ordered AlAs0.5P0.5 (No. 160)
functional: RPBE
theoretical band gap: 1.5 eV

Hg2SSe (P3m1), -3.6% biaxial strain in the (0001) plane
functional: PET-MAD-S 1.6 (machine-learned potential)
strain-induced change in total energy: 17.77 meV atom⁻¹
mean in-plane stress (negative in compression): -2.857 GPa

TiSnSe4 (No. 156)
functional: PBE+D3(BJ)
single-crystal elastic constant C44: 8.03 GPa
ν (Hill average): 0.270

ordered TaSi1.5Ge0.5 (No. 38)
functional: PET-OMAD-S (machine-learned potential)
bulk modulus B: 168 GPa

cubic double perovskite Ba2MgWO6
functional: SCAN
atomic volume: 13 Å3/atom
lab value: volume = 13.35 Å³/atom (diffraction)

Zn2Mn3O8 (No. 12)
functional: DFT (PBE)
maximum local spin moment: 2.747 Bohr magnetons

Pb2SeTe (P2/m), P4/mmm order
functional: MACE-MPA-0 (machine-learned potential)
ΔE vs. Pm order: 25.07 meV atom⁻¹

Cd6S3Se2Te (No. 157)
functional: DFT (LDA)
single-crystal elastic constant C13: 41.44 GPa
single-crystal elastic constant C33: 93.54 GPa
single-crystal elastic constant C44: 13.76 GPa

Ag6InSn (P4/mmm), +3% biaxial strain in the (001) plane
functional: DFT (PBE)
ε_zz (z normal to the (001) plane): -4.615 %

BaPbSn2O6 (No. 121)
functional: HSE06@PBE
theoretical band gap: 2.2 eV

Ti5Nb2NiSi8 (Pm)
functional: PET-OMat-S (machine-learned potential)
atomic volume: 15 Å3/atom

PbZrO3 (No. 38), (001) biaxial strain, ε = +0.8%
functional: WC
theoretical E_g (direct): 2.781 eV